Within MS2, a tellurium dopant on a bromine site (Te_Br) (5-fold site) in BeCsBr₃ in C2/m (1 in 24) is found to have a calculated maximum gap around the Fermi energy of 3.363 eV and a calculated energy gap between occupied and unoccupied states of 0.769 eV.
Within HSE, a sulfur dopant on an oxygen site (S_O) in Ca₆Ge₂O in P2₁/c (1 in 4) is found to have a calculated maximum gap around the Fermi energy of 0.537 eV and a calculated energy gap between occupied and unoccupied states of 0.537 eV.
InScO₃ in R3 was studied in HSE12s, where its calculated maximum gap around the Fermi energy equals 5.054 eV and its calculated energy gap between occupied and unoccupied states equals 5.054 eV.
Within HSE06+D3(BJ), a neutral vacant copper site (Va_Cu) in CuSO₃ in C2/m (30-atom cell) is found to have a calculated maximum gap around the Fermi energy of 2.184 eV, a calculated energy gap between occupied and unoccupied states of 0.737 eV, a total spin magnetic moment of the cell of 1 Bohr magnetons and a largest local magnetic moment (spin contribution) of 0.737 Bohr magnetons.
Within r²SCAN, a niobium dopant on an indium site (Nb_In) in ZnGaInO₄ in R3m (1 in 4) (remark: doubtful: the moment doesn't fit the electron count, so bands are partly filled on this k-mesh) is found to have a calculated maximum gap around the Fermi energy of 1.858 eV and a calculated energy gap between occupied and unoccupied states of 0.000 eV. Measurements on undoped ZnGaInO4 (phase not stated) find a band gap of 3.4 eV.
A neutral Si-on-Zn antisite in Zn2GeSi2O8 in C2/m (39-atom cell) was studied in HSE, where its calculated maximum gap around the Fermi energy equals 2.764 eV and its calculated energy gap between occupied and unoccupied states equals 2.232 eV.
A rhenium dopant on a gallium site (Re_Ga) in chalcopyrite GaCuS₂ (1 in 8) was studied in TPSSh, where its calculated maximum gap around the Fermi energy equals 1.059 eV and its calculated energy gap between occupied and unoccupied states equals 1.059 eV. When undoped GaCuS2 (I-42d) is measured, the band gap is 2.33 eV.
Within HSE06+D3(BJ), VTe2H in R3m is found to have a calculated maximum gap around the Fermi energy of 1.238 eV and a calculated energy gap between occupied and unoccupied states of 1.238 eV.
stibnite Sb₂S₃ in Pnma was studied in HSE, where its calculated maximum gap around the Fermi energy equals 1.820 eV and its calculated energy gap between occupied and unoccupied states equals 1.820 eV. Experimentally, it has a band gap of 1.7 eV (orthorhombic stibnite, single crystal, optical absorption).
Within HSE12, N substituting for P in LiMnPO5 in P-1 (1 in 4) is found to have a calculated maximum gap around the Fermi energy of 3.127 eV, a calculated energy gap between occupied and unoccupied states of 3.127 eV, a total spin magnetic moment of the cell of 0.000 Bohr magnetons and a largest local magnetic moment (spin contribution) of 2.603 Bohr magnetons.
An antimony dopant on a selenium site (Sb_Se) (site 1 of 5) in Cd₈Se₅Te₃ in Pm (1 in 10) was studied in HSE, where its calculated maximum gap around the Fermi energy equals 0.833 eV and its calculated energy gap between occupied and unoccupied states equals 0.000 eV.
Within HSE, Pb substituting for Na in CsRbNa2Se2 in P4mm (1 in 8) is found to have a calculated maximum gap around the Fermi energy of 1.338 eV, a calculated energy gap between occupied and unoccupied states of 0.820 eV, a total spin magnetic moment of the cell of 1 Bohr magnetons and a largest local magnetic moment (spin contribution) of 0.249 Bohr magnetons.